Calculated properties

We ran PBE+rVV10L+U on sphalerite (zinc(II) sulfide) and found that its calculated band gap is 2.67 eV. Experiment gives it a band gap of 3.68 eV (cubic, 298 K).
When cubic ordered AuAl1.75Ga0.25 (P-43m) is calculated with GGA-PBE, the calculated band gap is 0.00 eV.
We ran GW (G0W0@PBE) on rhombohedral YScAl2O6 (yttrium scandium aluminum oxide) (R3) and found that its calculated band gap is 6.82 eV.
When a (110)-oriented surface of face-centered cubic palladium (5.5 Å thick layer) is calculated with DFT-LDA, the calculated band gap is 0.00 eV. Experiment gives bulk Pd (Fm-3m) a band gap of 0 eV (a metal, no gap).
We ran r2SCAN+D3(BJ)-ATM on vacancy-ordered double perovskite cesium hexabromoplatinate and found that its calculated band gap is 1.53 eV. Experimentally, it has an optical gap of 1.88 eV (powder).
We ran GGA-PBE on a (110)-oriented surface of cubic VRuSi (vanadium ruthenium silicide) (F-43m) (4.0 Å thick layer) and found that its calculated band gap is 0.00 eV.
We ran PBE+D3(BJ) on the (11-20) surface of Cs2AgGaCl6 (P-3m1) (14.8 Å film) and found that its calculated band gap is 2.29 eV.
We ran HSE06+D4 on the (110) surface of SrCaSbI (P4/mmm) (13.2 Å film) and found that its calculated band gap is 0.90 eV.